DFT results

KCuF₂ (P4/mmm) by SevenNet-l3i5 (machine-learned potential) -> lowest Γ-point phonon frequency excluding acoustic modes (imaginary reported as negative) -204.8 1/cm
In₂GaAl₂Sb₅ (Cm), biaxially strained by -3% in the (001) plane by optB88-vdW -> average electron effective mass 0.03 m₀
InAuSb₂ (P3m1), lattice parameters set to InGaSb₂ values by PW91 -> near-Fermi-level density of states (DOS, window half-width ≈ 0.2 eV) 0.814 states/eV per atom, mean carrier speed at the Fermi energy 4.450 10⁵ m/s
monoclinic BaBiO₃ (C2/m) by PBE+D4 -> cell volume per atom 17 Å³/atom; vs measured: volume 16.35 Å³/atom (diffraction)
CoAl (R-3m), spins alternating (0001) planes by GGA-PBE -> near-Fermi-level density of states (DOS, window half-width ≈ 0.4 eV) 0.862 states/eV per atom, highest spin magnetic moment among all atomic sites 0.743 μ_B
HfS₃, two-dimensional crystal by MACE-MPA-0 (machine-learned potential) (remark: without LO-TO splitting) -> highest-frequency Γ mode without LO–TO splitting 472 1/cm
Lu4Ti3O12 (R-3) by r2SCAN meta-GGA -> cell volume per atom 11 Å³/atom
ReO3-type WO₃, +1.5% biaxial strain in (001), no Poisson relaxation by GGA-PBEsol -> calculated minimum direct energy gap 1.575 eV; vs measured: unstrained WO3 (P21/c): smallest direct gap 3.5 eV (direct optical gap, photoelectrochemical)
V₃Re (P4/mmm), lattice parameters set to Mo₃Re values by r2SCAN meta-GGA -> near-Fermi-level density of states (DOS, window half-width ≈ 0.2 eV) 1.307 states/eV per atom, mean carrier speed at the Fermi energy 3.266 10⁵ m/s
ordered Na₀.₂₅Li₀.₇₅H (Pmmm) by GGA-PBE -> a 2.979 angstrom, length of lattice vector b 4.272 angstrom, unit-cell edge length c 6.052 angstrom, volumetric mass density 1.032 g/cc, average nearest-neighbor distance ⟨d_NN⟩ 2.053 angstrom, shortest Li–neighbor distance in the first coordination shell 1.998 angstrom
KLaHfO₄ (P4/nmm), lattice parameters set to KLaTiO₄ values by r2SCAN meta-GGA -> calculated bandgap 3.8 eV
MoTi2C2Si (P-6m2) by GGA-PBE -> ΔH_f -0.7 eV/atom
Fe₂CoGa (Fm3̄m) by GGA-PBE -> near-Fermi-level density of states (DOS, window half-width ≈ 0.2 eV) 1.095 states/eV per atom, mean carrier speed at the Fermi energy 2.688 10⁵ m/s, spin polarization ratio near the Fermi energy -54.19 %, highest spin magnetic moment among all atomic sites 2.022 μ_B
AgCuZrS₃ (Cmcm) by HSEsol -> calculated minimum direct energy gap 1.405 eV
Cs₂Pb₂Br₃I₃ (Pmmm), under 2 GPa pressure by GGA-PBEsol -> cell volume per atom 41 Å³/atom
TiPt₂NiSi₄ (Pm), uniaxially strained by +2% along [010] by GGA-PBE -> near-Fermi-level density of states (DOS, window half-width ≈ 0.2 eV) 0.565 states/eV per atom, energy relative to the unstrained structure 1.781 meV atom⁻¹, axial stress under uniaxial loading (tensile positive) 1.914 GPa
MnTe (Cmc21) by GGA-PBEsol -> highest spin magnetic moment among all atomic sites 4.031 μ_B; vs measured: MnTe (hexagonal NiAs type, P63/mmc): ordered moment 4.8 μB (for Mn, neutron diffraction)
In₃P₂As (P3m1), P3m1 ordering, 17% unlike pairs by DFT-LDA -> configurational energy relative to the ordered P3m1 structure containing 33% unlike pairs -0.081 meV atom⁻¹
γ′-Fe4C (Pm-3m), -1.5% uniaxial strain along [111] by SevenNet-l3i5 (machine-learned potential) -> cell volume per atom 11 Å³/atom
BaSnZr₂O₆ (Pmm2), biaxially strained by -0.5% in the (001) plane by PBE0@PBE -> calculated minimum direct energy gap 4.926 eV
ZrCo₃B₂ (P6/mmm), lattice parameters set to GdCo₃B₂ values by AM05 -> net magnetic moment μ 0.0 Bohr magnetons per atom
Sn₂Ge₂SSe₃ (Pm), under 4.5 GPa pressure by DFT-LDA -> calculated bandgap 0.0 eV
ordered In₀.₅Al₀.₅As (P4̄m2), lattice parameters set to InAlP₂ values by GGA-PBEsol -> average nearest-neighbor distance ⟨d_NN⟩ 2.420 angstrom, average nearest-neighbor distance at the 4-coordinate As site 2.456 angstrom
Ga₃Al₂Sb₂As₃ (Imm2) by PET-MAD-S 1.6 (machine-learned potential) -> Debye temperature (elastic) 306.9 K
YScAl₂N₄ (C2/m) by GGA-PBEsol -> hole eff. mass (directional harmonic avg.) 0.464 m₀, VRH shear modulus G 116.3 GPa, VRH Young's modulus 293.2 GPa, Poisson's ratio (Hill) 0.260, polycrystalline longitudinal sound velocity 8.654 km s⁻¹
ZrMoN₂ (P6̄m2) by GGA-PBEsol -> a 2.940 angstrom, unit-cell edge length c 5.827 angstrom, volumetric mass density 8.191 g/cc, average nearest-neighbor distance ⟨d_NN⟩ 2.192 angstrom
γ-CuBr by DFT-LDA -> calculated minimum direct energy gap 0.354 eV; vs measured: band gap 2.94 eV (cubic, 293 K)
YSc₂InN₄ (P2/m) by HSE06 hybrid DFT -> calculated minimum direct energy gap 1.893 eV
MgCdSe2 (P3m1) by LDA+SOC -> calculated minimum direct energy gap 0.911 eV
IrRh2Co9 (P-62m), +1.5% biaxial strain in the (0001) plane by GGA-PBE (remark: doubtful: the average over energy may be far from the value at the Fermi level itself, and can even change the other way) -> near-Fermi-level density of states (DOS, window half-width ≈ 0.4 eV) 1.153 states/eV per atom
Nb₃CN₂ (R32) by DFT-LDA -> ΔH_f -1.2 eV/atom
RbCdI₃ (P6₃mc) by GGA-PBEsol -> average electron effective mass 0.62 m₀